Computed values

1. hexagonal Laves phase HfFe$_2$: LDA (VWN) density of states within about 0.4 eV of the Fermi energy 1.060 states/eV per atom, degree of spin polarisation around E$_F$ -8.31 %, maximum spin magnetic moment on a single atom 1.608 μ_B
2. Ga1 P1 (R$\bar{3}$m, no. 166), +2% biaxial strain in the (11-20) plane: r2SCAN+D4 atomic volume 20.7 Å³ per atom [experiment: unstrained Ga1 P1 (F-43m): volume = 20.24 Å³/atom (diffraction)]
3. O6 Pb2 Sn1 Zr1 (R3m, no. 160): MACE-MPA-0+D3(BJ) (machine-learned potential) enthalpy of formation -2.15 eV per atom
4. Cu2 Ru4 Ta3 Ti3 (P$\bar{3}$m1, no. 164), +2.4% biaxial strain in the (0001) plane: r2SCAN+rVV10 (remark: doubtful: the average over energy may be far from the value at the Fermi level itself, and can even change the other way) density of states within about 0.4 eV of the Fermi energy 0.544 states/eV per atom
5. Al1 Fe1 Ni2 (P4/mmm, no. 123), +3% uniaxial strain along [001]: GGA-PBE atomic volume 11.8 Å³ per atom
6. Mo1 S2, free-standing 2D crystal: BLYP average in-plane Young's modulus Y$_{2D}$ 107.5 N/m
7. Ga3B3N5As (Cm), +0.8% uniaxial strain along [100]: GGA-PBEsol (remark: doubtful) harmonic mean of the directional hole effective masses 0.390 m₀
8. Sr2CaHf2O7 (I4mm): GGA-PBE cell length a 4.121 Å, c 20.68 Å, ρ 6.469 g/cm3, average nearest-neighbor distance 2.172 Å, d$_{min}$(Sr–first shell) 2.334 Å, first-shell Sr bond distance (max.) 2.927 Å
9. Ag1 Au1 Ga4 (Pmn2$_1$, no. 31), -0.8% biaxial strain in the (010) plane: GGA-PBEsol atomic volume 17.5 Å³ per atom
10. half-Heusler MgAuSn: GGA-PBE ρ 8.174 g/cm3, average nearest-neighbor distance 2.820 Å, cell length a 6.513 Å, mean bond length between the Mg site and its 4 nearest neighbours 2.820 Å [experiment: a = 6.41 Å (filled zinc blende type)]
11. Ag2 Sn2 Sr1 (I4/mmm, no. 139): PET-OMAD-S (machine-learned potential) enthalpy of formation -0.39 eV per atom
12. InAl3N4 (P3m1), at 10 GPa: GGA-PBEsol lowest Γ-point phonon frequency excluding acoustic modes (imaginary reported as negative) 89.96 cm⁻¹, mean clamped-ion dielectric constant 5.238, isotropically averaged refractive index n(λ → ∞) 2.289
13. cubic KCdF3 (Pm-3m): PBE0 calculated E$_g$ (direct) 7.627 eV
14. Co2Pt3Al5 (Cmmm): rev-vdW-DF2 (remark: doubtful: it includes the strain energy of another functional's geometry) enthalpy of formation -0.77 eV per atom
15. Cl2 Sb2 Sc1 Ta1 (P2/m, no. 10), at 4 GPa: PBE+D3(BJ) cell length a 6.307 Å, cell length b 3.087 Å, c 6.552 Å, ρ 7.056 g/cm3, average nearest-neighbor distance 2.610 Å
16. Co2PtNiSi4 (Pm), on the lattice of Ir2PtNiSi4: r²SCAN calculated energy band gap 0.00 eV
17. C5 Pb1 Si4 (I$\bar{4}$, no. 82): GGA-PBEsol stiffness matrix element C13 123.5 GPa, stiffness matrix element C33 337.3 GPa, stiffness matrix element C44 196.2 GPa, Poisson's ratio ν$_H$ in the Hill approximation 0.189, v$_L$ (polycrystal) 8.520 km s⁻¹, speed of sound (shear waves, polycrystal) 5.275 km s⁻¹
18. Mn4 O8 Zn1 (R$\bar{3}$m, no. 166): WC enthalpy of formation -1.79 eV per atom
19. As2 In3 P1 (P3m1, no. 156), +2% uniaxial strain along [0001]: TPSS calculated energy band gap 0.00 eV [experiment: unstrained As2 In3 P1 (alloy, F-43m): band gap = 0.7 eV (0 K, transmission edge and photoluminescence)]
20. Co1 Ge1 Pd1 (P3m1, no. 156): GGA-PBE density of states within about 0.2 eV of the Fermi energy 0.876 states/eV per atom, Fermi-surface average of v$_F$ 2.820 10⁵ m/s, degree of spin polarisation around E$_F$ -32.97 %, maximum spin magnetic moment on a single atom 1.092 μ_B, direction-averaged Drude plasma frequency 4.372 eV, ω$_p$ (basal plane) 4.468 eV
21. rutile-type RuO$_2$: GGA-PBEsol ρλ figure of merit for c-axis transport 10.83 10⁻¹⁶ Ω m²
22. Se2 Ti1, free-standing 2D crystal, on the lattice of TiS2: HSEsol calculated energy band gap 0.75 eV
23. MgBeZn2S4 (R3m), -2.4% uniaxial strain along [1-100]: GGA-PBE calculated E$_g$ (direct) 2.696 eV
24. Al1 Ga1 In1 Sb3 (P6$_3$mc, no. 186): GGA-PBEsol G$_H$ 24.23 GPa, Hill-averaged Young's modulus 62.22 GPa, stiffness matrix element C11 82.70 GPa, stiffness matrix element C12 34.96 GPa, stiffness matrix element C13 24.46 GPa, stiffness matrix element C33 98.78 GPa
25. As1 Ga2 In1 Sb2 (P3m1, no. 156), +0.5% biaxial strain in the (11-20) plane: GGA-PBEsol cell length a 4.328 Å, c 10.69 Å, ρ 5.509 g/cm3, average nearest-neighbor distance 2.623 Å, d$_{min}$(In–first shell) 2.636 Å, first-shell In bond distance (max.) 2.746 Å
26. altaite (PbTe), at 3 GPa: GW (G0W0 from PBE) calculated energy band gap 0.75 eV [experiment: PbTe (Fm-3m) at ambient pressure: band gap = 0.32 eV (direct)]
27. monoclinic InSe: DFT-LDA atomic volume 24.7 Å³ per atom
28. Al4ZrC4 (P-3m1): GGA-PBE density of states within about 0.4 eV of the Fermi energy 0.120 states/eV per atom
29. Br12 Cs4 Ge1 Sn1 (R$\bar{3}$m, no. 166), +3.38% shear strain between [1-100] and [0001]: GGA-PBEsol average nearest-neighbor distance 2.824 Å, d$_{min}$(Ge–first shell) 2.490 Å, first-shell Ge bond distance (max.) 2.499 Å
30. hexagonal Ni$_2$Si: revPBE density of states within about 0.2 eV of the Fermi energy 0.549 states/eV per atom
31. tetragonal TlS (I4/mcm, no. 140), on the lattice of TlSe: HSE calculated energy band gap 1.26 eV [experiment: unstrained TlS (I4/mcm): band gap = 0.9 eV]
32. Ge1 O2 (Pccn, no. 56), +4.5% biaxial strain in the (001) plane: HSE06@PBE calculated E$_g$ (direct) 4.625 eV [experiment: unstrained Ge1 O2 (rutile, P42/mnm): band gap = 4.68 eV]